First-principles data

Within LDA+U, Ga3Y in Pm-3m is found to have a volume of 18.0 Å³/atom. Within PET-OMat-S (machine-learned potential), NbTa2P3 in P-3m1 is found to have a bulk modulus of 176 GPa. Within PBEsol, NbRuMn2O6 in R3 (remark: not the ground state) is found to have a magnetic moment of 0.90 μB/atom. Within PBE, rutile NbO2 in P42/mnm is found to have a density of states within about 0.2 eV of the Fermi level of 0.489 states/eV per atom. Within mBJ, Mg4Cd3O7 in Imm2 is found to have an electron effective mass of 0.40 m_e. Mo2WZrN4 in P2/m (uniaxial [010] strain of +3%, laterally clamped) was studied in PBE, where its density of states within about 0.2 eV of the Fermi level equals 0.471 states/eV per atom. Al3InN4 in Cm (ε_[001] = -0.5%, uniaxial) was studied in PET-OMAD-S (machine-learned potential), where its energy relative to the unstrained cell equals 0.215 meV/atom and its uniaxial stress, positive in tension equals -1.198 GPa. Within PBEsol, Mg2AsI in R3m (-3% uniaxial strain along [11-20]) is found to have a mean transverse strain of 1.027 %. Within PBEsol, WC-type NbN ((0001) biaxial strain, ε∥ = +2%, ε⊥ = 0) (remark: without LO-TO splitting) is found to have a highest zone-center phonon of 511 cm-1. Within SevenNet-l3i5 (machine-learned potential), HgAg2SiO4 in Pc is found to have a formation energy of -1.09 eV/atom. TiNi3GeSi3 in Pm (+1.5% biaxial strain in the (001) plane) was studied in PBE, where its density of states within about 0.2 eV of the Fermi level equals 0.611 states/eV per atom, its energy relative to the unstrained cell equals 2.912 meV/atom and its mean in-plane stress, positive in tension equals 2.218 GPa. AlB2-type NbB2 in P6/mmm (+1.5% uniaxial strain along [1-100]) was studied in PBE, where its density of states within about 0.2 eV of the Fermi level equals 0.337 states/eV per atom, its mean Fermi velocity equals 8.113 10⁵ m/s, its energy relative to the unstrained cell equals 3.297 meV/atom and its uniaxial stress, positive in tension equals 7.372 GPa. W2TaCN2 in P3m1 was studied in PBE, where its formation energy equals -0.43 eV/atom. A two-dimensional (2D) nanosheet of WVS2Se2 (using the NbWS2Se2 cell parameters) was studied in PBEsol, where its mean distance to the nearest neighbour equals 2.410 Å, its height between the outermost atoms equals 3.086 Å and its mean distance from the V site to its 6 nearest neighbours equals 2.428 Å. SnSSe in P2/m (uniaxial [001] strain of +3%, laterally clamped) was studied in PBE+D3(BJ), where its calculated smallest direct gap equals 0.894 eV. Within PBE, Mo2Zr4ON in P-3m1 is found to have a formation energy of -0.87 eV/atom. Within r2SCAN+rVV10, Cr6GaBi in P-6m2 (remark: doubtful: it includes the strain energy of another functional's geometry) is found to have a formation energy of 0.56 eV/atom. Within PBE, SnP3 in R-3m (ε_[0001] = +3%, uniaxial) is found to have a mean transverse strain of -0.609 %. Within PBEsol, CuLi2Sb in Fm-3m is found to have a calculated band gap of 0.00 eV. Within r2SCAN, NbTiO4 in Pmn21 (on the lattice of NbWO4) is found to have a mean distance to the nearest neighbour of 1.964 Å and a mean distance from the Ti site to its 6 nearest neighbours of 1.995 Å. Within MACE-MPA-0 (machine-learned potential), Mo in Fm-3m is found to have a volume of 16.3 Å³/atom. In experiments on Mo (Im-3m), the volume is 15.57 Å³/atom (diffraction). Within PBEsol, Na2BaS2 in P-3m1 is found to have a density of 3.101 g/cm³, a mean distance to the nearest neighbour of 2.878 Å, a lattice constant a of 4.548 Å, a lattice constant c of 7.398 Å and a mean distance from the Na site to its 4 nearest neighbours of 2.811 Å. Within MACE-MPA-0 (machine-learned potential), In5BN6 in R3 is found to have a formation energy of 0.04 eV/atom. Within HSE06@PBE, SnPbCa2F8 in P4mm is found to have a calculated band gap of 4.19 eV.